First-principles data

DFT-r2SCAN run on rhombohedral Cu2NiSnS5 in #160 finished: density = 4.61 g/cm³, cohesive energy = 3.73 eV/atom, states at Fermi level = 0.374 per eV per atom
DFT-r2SCAN run on rhombohedral Sr2Mg17 in #166 finished: density = 2.00 g/cm³, energy above competing phases = -12 meV/atom, cohesive energy = 1.77 eV/atom, states at Fermi level = 0.46 per eV per atom
DFT-HSE06 run on rhombohedral PbSnF6 in #148 finished: theoretical band gap = 6.71 eV
r²SCAN+rVV10 run on CaMgBeN2 in P4/nmm finished: net moment = 0.00 μB/atom
DFT-r2SCAN run on WO2 in Pmn21 finished: density = 10.85 g/cm³, energy above competing phases = 80 meV/atom, cohesive energy = 6.57 eV/atom; vs expt.: WO2 (P21/c): density = 10.8 g/cm³, cohesive energy = 6.71 eV per atom (heats of formation)
G0W0@r²SCAN (with r²SCAN's spin-orbit coupling added) run on orthorhombic K2PdTe2 in #71 finished: theoretical least direct gap by G0W0 with spin-orbit coupling = 2.11 eV, theoretical excess of the least direct gap over the band gap by G0W0 with spin-orbit coupling = 0.79 eV
r²SCAN+rVV10 run on orthorhombic PtGeTe in #31 finished: density = 10.25 g/cm³, energy above competing phases = 49 meV/atom, cohesive energy = 4.69 eV/atom, states at Fermi level = 0.11 per eV per atom
DFT-PBE run on monoclinic PbSeS6 in #5 finished: density = 3.24 g/cm³, energy above competing phases = 87 meV/atom, cohesive energy = 3.04 eV/atom
HSE06+D3 run on BiInO3 in Pna21 finished: volume = 13.7 Å³/atom; vs expt.: volume = 13.99 Å³/atom (diffraction)
the Bethe-Salpeter equation (on r²SCAN's bands) run on LuOCl in R-3m finished: binding energy of the lowest singlet exciton by the Bethe-Salpeter equation = 1.194 eV
DFT-r2SCAN run on tetragonal CrAl2 in #139 finished: net moment = 0.00 μB/atom
DFT-r2SCAN run on monoclinic BeVO2(AsO4) in #9 finished: net moment = 0.00 μB/atom